Simulation summary

r2SCAN run on LaTiSbO6 (P312, #149) finished: volume = 13.6 Å³ per atom
PBE run on YGa2 (P6/mmm, #191) finished: volume = 21.1 Å³ per atom [expt.: volume = 21.10 Å³/atom (diffraction)]
r2SCAN run on EuCuGa3 (I4mm, #107) finished: volume = 18.7 Å³ per atom [expt.: volume = 19.39 Å³/atom (293 K, diffraction)]
PBE run on CsSr4Pt2Ag2 (Immm, #71) finished: volume = 36.0 Å³ per atom
r2SCAN run on TiNb4NiSn2 (I4/mcm, #140) finished: volume = 17.7 Å³ per atom
PBE run on HfMo2 (Fd-3m) finished: volume = 18.1 Å³ per atom [expt.: volume = 17.90 Å³/atom (diffraction)]
r2SCAN run on Li2Ac3Rh7 (R-3m, #166) finished: volume = 18.6 Å³ per atom
r2SCAN run on SrPtP (P63/mmc, #194) finished: volume = 22.0 Å³ per atom
r2SCAN run on Mn2Cu3Si (P63/mmc, #194) finished: volume = 12.8 Å³ per atom
PBEsol run on PaIr3B2 (P6/mmm, #191) finished: volume = 13.3 Å³ per atom
r2SCAN+rVV10 run on orthorhombic CaTiO3 (Pnma, #62) finished: volume = 11.1 Å³ per atom [expt.: volume = 11.18 Å³/atom (diffraction)]
r2SCAN run on Sc3AgO (Pm-3m) finished: volume = 16.9 Å³ per atom
r2SCAN run on beta-WB (Cmcm) finished: volume = 10.4 Å³ per atom [expt.: WB (I41/amd): volume = 10.27 Å³/atom (diffraction)]
r2SCAN run on Ca2Al6O11 (P42/mnm) finished: volume = 9.3 Å³ per atom
r2SCAN+D4 run on GeS2 (P42/nmc, #137) finished: volume = 22.4 Å³ per atom [expt.: GeS2 (I-42d): volume = 22.88 Å³/atom (diffraction)]
HSE06+D3 run on Li2PtCl6 (R-3) finished: volume = 20.2 Å³ per atom
HSE06+D3 run on LiMgBN2 (P4/nmm, #129) finished: volume = 12.8 Å³ per atom
r2SCAN run on TiW2B4 (Pmma, #51) finished: volume = 9.5 Å³ per atom
r2SCAN run on Pd6B (P2/c) finished: volume = 14.0 Å³ per atom
r2SCAN run on Bi2SiO5 (Cmc21, #36) finished: volume = 14.0 Å³ per atom
r2SCAN+rVV10 run on ZrNF (P21/m) finished: volume = 12.7 Å³ per atom
r2SCAN run on Tl2SiF6 (Fm-3m, #225) finished: volume = 16.7 Å³ per atom
r2SCAN run on ZnAl2Se4 (I-4) finished: volume = 24.2 Å³ per atom [expt.: volume = 23.58 Å³/atom (diffraction)]
PBE run on BaCaRh4 (F-43m, #216) finished: volume = 19.4 Å³ per atom
r2SCAN run on MgPd2Pb (Fm-3m, #225) finished: volume = 17.8 Å³ per atom
r2SCAN run on AcPt2Si (Cmcm, #63) finished: volume = 21.1 Å³ per atom
r2SCAN run on Ba2Ac2CuGa3 (Pmm2, #25) finished: volume = 31.8 Å³ per atom
r2SCAN+rVV10 run on Nb2Sn5 (C2/m, #12) finished: volume = 22.9 Å³ per atom
r2SCAN+rVV10 run on LaCd3P3 (P63/mmc, #194) finished: volume = 24.1 Å³ per atom
r2SCAN+rVV10 run on CsRb2BN2 (P42/mnm) finished: volume = 22.9 Å³ per atom
r2SCAN run on matlockite-type BiOCl finished: volume = 19.1 Å³ per atom [expt.: volume = 18.52 Å³/atom (diffraction)]
r2SCAN+rVV10 run on Pb3Br7 (C2/m, #12) finished: volume = 31.7 Å³ per atom